europium(III) fluoride in Pnma by HSE06+D3 => calculated least direct gap 5.06 eV
spinel iron orthogermanate by r2SCAN0 => calculated least direct gap 3.34 eV; vs experiment: optical gap = 2.3 eV (spinel, single crystal, approximate, optical absorption edge)
strontium lithium nitridoaluminate in P-1 by rev-vdW-DF2 => calculated least direct gap 3.15 eV
strontium gallate in P21/c by HSE06+D3 => calculated least direct gap 5.03 eV
K2Zn(CN)4 in Fd-3m by B3LYP => calculated least direct gap 8.28 eV
Rb2In2(Te4O10)(TeO3)2 in P-1, on the r2SCAN structure by r2SCAN0 => calculated least direct gap 5.40 eV
rock salt lithium hydride, on the r2SCAN structure by QSGW with the vertex => calculated least direct gap 5.59 eV
9R-barium ruthenate in R-3m by HSE06+D3 => calculated least direct gap 1.57 eV
KIn(TeO3)2 in Pnma by hybrid DFT (HSE06) => calculated least direct gap 4.27 eV
antimony selenoiodide in Pnma by HSE06, corrected for spin-orbit coupling => calculated least direct gap 1.94 eV
rhombohedral Bi2Se3 in R-3m by HSE06+D3 => calculated least direct gap 0.58 eV; vs experiment: band gap = 0.35 eV (rhombohedral alpha)
chalcopyrite copper indium sulfide in I-42d, on the r2SCAN structure by PBEsol-1/2 => calculated least direct gap 1.21 eV; vs experiment: band gap = 1.56 eV